DFT results

Compound & Symmetry & System & Functional & Remark & Result & measured \\
\hline
Sc8ZrN6 & R-3 & at p = 1.5 GPa & r²SCAN & - & DOS near EF (about ±0.4 eV) 0.354 states/eV per atom & - \\
CoPt3Fe12 & P4/mmm & - & GGA-PBEsol & doubtful & DOS near EF (about ±0.4 eV) 0.855 states/eV per atom & - \\
RuGe2 & Cmce & - & vdW-DF2 & - & DOS near EF (about ±0.4 eV) 0.601 states/eV per atom & - \\
Pt4CoCuAl6 & I4/mmm & -0.5% (001) biaxial strain & TASK & - & DOS near EF (about ±0.4 eV) 0.305 states/eV per atom & - \\
NbPt3S3Se5 & P3m1 & +1.5% uniaxial deformation along [0001] & GFN1-xTB (tight binding) & doubtful: this method may have relaxed the cell to another structure than the given one & DOS near EF (about ±0.4 eV) 0.819 states/eV per atom; strain energy per atom 0.279 meV per atom; uniaxial stress (tension positive) 0.221 GPa & - \\
Y6Co4AgAu & I4/mmm & - & HSE & - & DOS near EF (about ±0.4 eV) 0.496 states/eV per atom; near-EF spin polarization 19.12 %; max. atomic spin moment ms 1.700 Bohr magnetons & - \\
Nb6C5N & P-31m & (0001) plane strained biaxially by -1.5%, remaining dimensions unchanged & r²SCAN & - & DOS near EF (about ±0.4 eV) 0.404 states/eV per atom; strain energy per atom 12.57 meV per atom; avg. in-plane stress (+ = tension) -11.91 GPa & - \\
Nb2AlW12 & I4/m & - & TASK & - & DOS near EF (about ±0.4 eV) 0.528 states/eV per atom & - \\
Sr4Ir4Ga2SnGe & I4mm & - & r²SCAN & - & DOS near EF (about ±0.4 eV) 0.456 states/eV per atom & - \\
Zr2WReS8 & Pmm2 & - & r²SCAN-L & - & DOS near EF (about ±0.4 eV) 0.390 states/eV per atom & - \\
G-phase MnAl12 & - & - & vdW-DF-C09 & - & DOS near EF (about ±0.4 eV) 0.290 states/eV per atom & - \\
Ba3FeSn2O9 & P-3m1 & +1.6% uniaxial deformation along [11-20] & r²SCAN & - & DOS near EF (about ±0.4 eV) 0.116 states/eV per atom; near-EF spin polarization 75.62 %; max. atomic spin moment ms 3.519 Bohr magnetons; strain energy per atom 2.133 meV per atom; uniaxial stress (tension positive) 3.390 GPa & - \\
Ti3IrNi3Si5 & R3m & +2% biaxial strain in the (0001) plane & optB88-vdW & - & DOS near EF (about ±0.4 eV) 0.496 states/eV per atom & - \\
PtNi & R-3m & magnetic ordering: ferromagnetic & DFT-LDA & - & DOS near EF (about ±0.4 eV) 1.515 states/eV per atom; near-EF spin polarization -40.25 %; max. atomic spin moment ms 0.652 Bohr magnetons & Ni0.5Pt0.5 (alloy, Fm-3m): ordered moment 0.28 μB (for Ni, magnetic diffuse neutron scattering) \\
CoCuO4 & I41md & at p = 4 GPa & MS0 & - & DOS near EF (about ±0.4 eV) 0.466 states/eV per atom; near-EF spin polarization -45.29 % & - \\
CoPd5Ni6 & Pmm2 & - & r²SCAN & - & DOS near EF (about ±0.4 eV) 1.214 states/eV per atom; near-EF spin polarization -70.07 %; max. atomic spin moment ms 2.075 Bohr magnetons & - \\
TaMoCN & P3m1 & (0001) plane strained biaxially by +1%, remaining dimensions unchanged & r²SCAN & - & DOS near EF (about ±0.4 eV) 0.397 states/eV per atom; strain energy per atom 5.265 meV per atom; avg. in-plane stress (+ = tension) 7.634 GPa & - \\
Ti2Ge2Te7 & C2/m & - & GGA-PBEsol & - & DOS near EF (about ±0.4 eV) 0.569 states/eV per atom & - \\
Fe3Pd5 & Cmmm & spins ferromagnetic & DFT-LDA & - & DOS near EF (about ±0.4 eV) 0.988 states/eV per atom; near-EF spin polarization -59.80 %; max. atomic spin moment ms 3.001 Bohr magnetons & - \\
Ag2InO4 & I41/a & - & GGA-PBEsol & - & DOS near EF (about ±0.4 eV) 0.468 states/eV per atom & - \\
SrCaMgGa7 & P-4m2 & - & DFT-LDA & doubtful & DOS near EF (about ±0.4 eV) 0.247 states/eV per atom & - \\
VSb3Se8 & R-3m & - & vdW-DF2 & - & DOS near EF (about ±0.4 eV) 0.630 states/eV per atom; near-EF spin polarization 9.78 %; max. atomic spin moment ms 1.062 Bohr magnetons & - \\
ordered Nb3As0.75P0.25 & Fm-3 & - & r²SCAN & doubtful: the average over energy may be far from the value at the Fermi level itself, and can even change the other way & DOS near EF (about ±0.4 eV) 0.611 states/eV per atom & - \\
ordered TaSe0.75S1.25 & Cm & Cm ordering, 58% unlike pairs & HISS+SOC & - & DOS near EF (about ±0.4 eV) 0.358 states/eV per atom & - \\